Benchmark for C4H8O8V (Aea2)

### Volume
| source | value | notes |
|---|---|---|
| experiment | 9.94 Å³/atom | 293 K, diffraction |
| r²SCAN+U+rVV10 | 9.45 Å³/atom | calculated |